Computed values

| compound | space group | system | functional | computed band gap [eV] | measured |
|---|---|---|---|---|---|
| ordered Ga0.5In0.5N | P3m1, trigonal | - | GW (G₀W₀@PBE) | 0.97 | Ga0.5In0.5N (alloy, wurtzite, P63mc): band gap 1.75 eV (film, 295 K, optical absorption) |
| ZrGeCSi | P3m1 | - | PBEsol | 0.00 | - |
| W4SeTe7 | P3m1 | +1% biaxial strain in the (0001) plane | HSE06@PBE | 0.96 | - |
| IrAgCuAl9 | P4mm | +2.25% biaxial strain in the (001) plane | PBEsol+SOC | 0.00 | - |
| ordered Cd0.5Zn0.5Se | P3m1, trigonal | - | PBE0@PBE | 2.33 | Cd0.5Zn0.5Se (alloy, F-43m): band gap 2.1 eV (experimental value quoted from Adachi's 2009 compilation) |
| ordered Sn0.5Ge0.5Se | Pmc2_1, orthorhombic | +2% uniaxial strain along [100], other dimensions held | HSE06@PBE | 1.13 | - |
| bismuth selenochloride | Pnma, orthorhombic | at 1.5 GPa | PBE0@PBE | 2.91 | - |
| SrAg4PbO4 | C2, monoclinic | - | PBEsol | 1.72 | - |
| WMo2ReS8 | Imm2, orthorhombic | - | optB88-vdW | 0.00 | - |
| hexagonal-diamond Ge | P63/mmc | - | r2SCANh | 0.50 | - |
| ordered GeS0.125Se0.875 | Cm, monoclinic | +2.4% biaxial strain in the (001) plane, other dimensions held | LDA | 0.86 | - |
| Au2CuInSn4 | Pmn2_1, orthorhombic | at 1.5 GPa | PBE | 0.00 | - |